{"compound": "In₃B₄", "space_group": "No. 12", "method": "DFT (r2SCAN)", "density [g cm⁻³]": 5.81, "energy relative to the most stable decomposition products [meV per atom]": 102, "cohesive energy of the solid [eV/atom]": 4.46, "total density of states (TDOS) at E_F [per eV per atom]": 0.22}
{"compound": "LaGaO₂", "space_group": "No. 63", "system": "NM calculation", "method": "DFT (r2SCAN)", "density [g cm⁻³]": 5.59, "cohesive energy of the solid [eV/atom]": 5.77, "total density of states (TDOS) at E_F [per eV per atom]": 0.188}
{"compound": "Co₇Ge", "space_group": "No. 229", "method": "DFT (r2SCAN)", "energy difference ΔE = E(AFM) − E(FM) with both states in the same structure [meV per magnetic atom]": 140.1, "shift in FM stabilisation energy relative to antiparallel order for each 1% of volume expansion [meV per magnetic atom]": -1.18, "relative volume excess of the ferromagnetic state over the antiparallel spin state [%]": -0.74, "ratio of magnetic moment magnitudes, parallel to antiparallel spin order": 1.03}
{"compound": "CuCoO2", "space_group": "P-1", "method": "r2SCAN+U", "calculated VBM–CBM gap [eV]": 0.61}
{"compound": "HfTaMoSe₆", "space_group": "No. 143", "method": "r2SCAN+rVV10", "enthalpy of formation [eV/atom]": -1.05}
{"compound": "Sc₃MgSi", "space_group": "No. 129", "method": "DFT (r2SCAN)", "remark": "the magnetic order is undecided", "total magnetic moment per atom [Bohr magnetons per atom]": 0.07}
{"compound": "Ni₄FeGeO₈", "space_group": "No. 160", "method": "r2SCAN+U", "maximum magnetic moment on an individual atom [Bohr magnetons]": 3.74, "volume magnetization μ_0M [T]": 0.16, "spin polarization ratio at the Fermi energy (absolute value) [%]": 100, "magnetic energy difference ΔE = E_other − E_FM (lowest-energy other order) [meV per magnetic atom]": -89}
{"compound": "L12 TaCo₃", "method": "DFT (r2SCAN)", "total magnetic moment per atom [Bohr magnetons per atom]": 0.46}
{"compound": "YSc₂Ge", "space_group": "No. 14", "method": "DFT (r2SCAN)", "density [g cm⁻³]": 4.41, "energy relative to the most stable decomposition products [meV per atom]": 38, "cohesive energy of the solid [eV/atom]": 4.61, "total density of states (TDOS) at E_F [per eV per atom]": 0.71}
{"compound": "Ti₂AlC MAX phase", "space_group": "No. 194", "method": "DFT (r2SCAN)", "shear elastic modulus [GPa]": 123.4, "Young modulus [GPa]": 289, "experimental value": "shear modulus = 118 GPa (polycrystal, ultrasonic speeds of sound), Young's modulus = 277 GPa (polycrystal, ultrasonic speeds of sound)"}
{"compound": "Sc₂SnO₅", "space_group": "No. 14", "method": "r2SCAN+rVV10", "calculated VBM–CBM gap [eV]": 4.02}
{"compound": "Zn₂SbN₃", "space_group": "No. 44", "method": "hybrid DFT (HSE06)", "calculated minimum direct energy gap [eV]": 0.99, "experimental value": "Zn2SbN3 (alloy, P63mc): band gap = 1.55 eV (film, 4.25 K, near-band-edge photoluminescence)"}
{"compound": "CuO", "space_group": "No. 15", "method": "r2SCAN+U", "density [g cm⁻³]": 6.81, "experimental value": "CuO (tenorite, C2/c): density = 6.5 g/cm³"}
{"compound": "GaPO₄", "space_group": "No. 65", "method": "DFT (r2SCAN)", "total magnetic moment per atom [Bohr magnetons per atom]": 0.00}
{"compound": "Li₂AgF₆", "space_group": "No. 136", "method": "PBE0", "calculated VBM–CBM gap [eV]": 3.13}
{"compound": "PdZrO3", "space_group": "P-1", "method": "DFT (r2SCAN)", "volume per atom [Å3/atom]": 12.2}
{"compound": "Co₂Pd₂Zn₉", "space_group": "No. 217", "system": "double counting: fixed, bands: r2scan, kelvin: 600", "method": "r2SCAN+DMFT at 600 K with a fixed double counting", "smaller of the magnetic-ion shares of the valence and conduction band edge states in DMFT, taken as 0 when no gap exists or a wide band sets it [%]": 0.00}
{"compound": "Zn3O2", "space_group": "I-4m2", "method": "DFT (r2SCAN)", "density [g cm⁻³]": 6.09, "cohesive energy of the solid [eV/atom]": 3.30, "total density of states (TDOS) at E_F [per eV per atom]": 0.056}
{"compound": "Cr₂Se₂S", "space_group": "No. 60", "method": "r2SCAN+rVV10 fit to orders, Monte Carlo", "Curie temperature from exchange parameters fitted to energies of magnetic configurations [K]": 362}
{"compound": "Tl₂Sb₄S", "space_group": "No. 166", "method": "r2SCAN+rVV10", "density [g cm⁻³]": 7.22, "energy relative to the most stable decomposition products [meV per atom]": 17, "cohesive energy of the solid [eV/atom]": 2.87, "total density of states (TDOS) at E_F [per eV per atom]": 0.06}
{"compound": "Co2Au2Se5", "space_group": "Pm", "method": "r2SCAN+rVV10", "density [g cm⁻³]": 8.94, "energy relative to the most stable decomposition products [meV per atom]": 47, "cohesive energy of the solid [eV/atom]": 3.67, "total density of states (TDOS) at E_F [per eV per atom]": 0.28}
{"compound": "ordered Cu₂Ge₀.₂₅Si₀.₇₅O₄", "space_group": "No. 115", "method": "r2SCAN+U", "shear elastic modulus [GPa]": 62, "Young modulus [GPa]": 159}
{"compound": "NiMo2O7", "space_group": "C2", "method": "r2SCAN+U+rVV10", "volume per atom [Å3/atom]": 12.8}
{"compound": "Ti₂FeAl", "space_group": "No. 225", "method": "DFT-PBEsol", "K_0 [GPa]": 139}